We ran GGA-PBEsol on a neutral Si vacancy (site 2 of 3) in VSi3C4 (space group P3m1) (32-atom cell, from the pure elements) (remark: doubtful: it includes the strain energy of another functional's geometry) and found that its defect formation energy is 6.18 eV.

When a sheet of HfTiS2Se2 (space group P2/m) (1 layer) is calculated with PBE+D3(BJ), the E_form is -1.27 eV atom⁻¹.

When an atomically thin sheet of alpha-magnesium chloride (3-layer) is calculated with PBE+D3, the E_vac − E_CBM is 2.43 eV.

We ran GGA-PBE on a neutral As vacancy in zinc-blende InAs (space group F-43m) (32-atom cell, In-rich) and found that its defect formation energy is 2.07 eV.

When Bi₂Sb₂Te₃S₃ (space group Cm, No. 8) is calculated with PBE+D3(BJ), the average bond length from Te to its 3 closest atoms is 3.043 Å and the average bond length from S to its 3 closest atoms is 2.797 Å.

We ran LDA on an atomically thin sheet of SnGeSe₂ (space group Pmc2₁, No. 26) (1 ML) (remark: doubtful) and found that its E_vac − E_CBM is 3.62 eV.

We ran r²SCAN on a (001)-oriented surface of TiW (space group P2₁/m, No. 11) (15.4 Å thick) and found that its mean density of states in a window of roughly ±0.2 eV centred on EF is 1.258 states/eV per atom.

We ran GGA-PBE on BaSrSbVO₆ (space group Pm, No. 6) and found that its mean density of states in a window of roughly ±0.4 eV centred on EF is 0.139 states/eV per atom, its spin polarization near the Fermi level is 56.99 % and its maximum atom-resolved spin moment is 0.652 μ_B.

We ran revPBE on a (100)-oriented surface of Ga₄AlP₅ (space group Imm2, No. 44) (7.8 Å thick) (remark: doubtful: it includes the strain energy of another functional's geometry) and found that its surface formation energy is 0.68 J/m2.

When a Hg atom occupying an Al lattice site (next to 6 Al and 6 Ti) in TiNbAlC (space group P-6m2, No. 187) (1/8 substitution) is calculated with rSCAN, the mean density of states in a window of roughly ±0.4 eV centred on EF is 0.321 states/eV per atom.

When Cd₄ZnTe₅ (space group Imm2, No. 44) is calculated with GGA-PBE, the wavenumber of the lowest-lying optical phonon at the Brillouin zone centre (negative if imaginary) is 30.32 1/cm.

We ran optB86b-vdW on a N atom occupying a Ge lattice site in SiGe (space group Imm2, No. 44) (-1% biaxial strain in the (001) plane ({100} in the parent tetragonal cell), 1/16 doping) and found that its calculated max. energy gap near EF is 0.205 eV and its calculated HOMO-LUMO gap is 0.000 eV. In the lab, Si0.5Ge0.5 (alloy, amorphous) shows an optical gap of 1.45 eV (film, hydrogenated a-Si,Ge:H, about 50 at.% Ge, glow discharge, Tauc plot).

We ran r²SCAN on NbW3Se3S5 (space group Pm) (remark: doubtful: it includes the strain energy of another functional's geometry) and found that its E_form is -0.73 eV atom⁻¹.

When a (10-10)-oriented surface of Hg₂SSe (space group P6₃mc, No. 186) (7.5 Å thick) is calculated with GGA-PBE, the average nearest-neighbor distance ⟨dNN⟩ is 2.544 Å, the slab thickness between the outermost nuclei is 6.682 Å and the min. internuclear distance is 2.431 Å.

We ran GGA-PBE on a (110)-oriented surface of SnSiGe₂ (space group I-42d, No. 122) (hydrogen-terminated film, 6.3 Å thick) and found that its surface formation energy with respect to the bulk and H₂ molecules is 0.327 J/m2.

When a (110)-oriented surface of hafnon (hafnium silicate) (4.7 Å thick) is calculated with GGA-PBEsol, the ionisation energy is 7.86 eV.

When a neutral N vacancy defect (next to 4 Sc and 2 Y) in YSc₄N₅ (space group C2/m, No. 12) (30-atom simulation cell) is calculated with GGA-PBE, the calculated max. energy gap near EF is 0.433 eV and the calculated HOMO-LUMO gap is 0.000 eV.

When Mo substituting for Ta in Ba4Ta2O9 (space group P63/m) (1 in 4) is calculated with GGA-PBEsol (remark: doubtful), the maximum atom-resolved spin moment is 0.360 μ_B.

We ran PBE+D3(BJ) on an atomically thin sheet of tin monoxide (space group Pmn2₁, No. 31) (2-layer) (remark: doubtful) and found that its direction-averaged hole mass mh (harmonic mean) is 3.073 mₑ.

When a (10-10)-oriented surface of wurtzite cadmium selenide (space group P6₃mc, No. 186) (3.7 Å thick) is calculated with GGA-PBEsol, the ionisation energy is 5.59 eV. Measurements on CdSe (wurtzite, P63mc) find an ionisation energy of 6.62 eV (photothreshold).

When a neutral P vacancy defect (next to 3 B and 1 Ga) in GaBP₂ (space group P3m1, No. 156) (36-atom simulation cell) is calculated with LDA (remark: doubtful), the cell spin magnetic moment is 0.001 μ_B and the maximum atom-resolved spin moment is 0.000 μ_B.

When a neutral Hf vacancy defect in baddeleyite-type hafnium oxide (oxygen-rich, 24 atoms/cell) is calculated with GGA-PBE (remark: doubtful), the defect formation energy is 5.72 eV.

We ran GGA-PBE on Pb substituting for Hf in AlB2-type HfB2 (space group P6/mmm) (12.5% Pb) and found that its mean density of states in a window of roughly ±0.4 eV centred on EF is 0.136 states/eV per atom.

We ran GGA-PBE on zabuyelite (Li2CO3) (space group C2/c) and found that its calculated Eg (direct) is 5.225 eV. Measurements on it find an optical gap of 7.5 eV (roughly, between 7.1 and 7.6 eV by the onset's assumed shape, at 295 K, by reflection electron energy loss spectroscopy).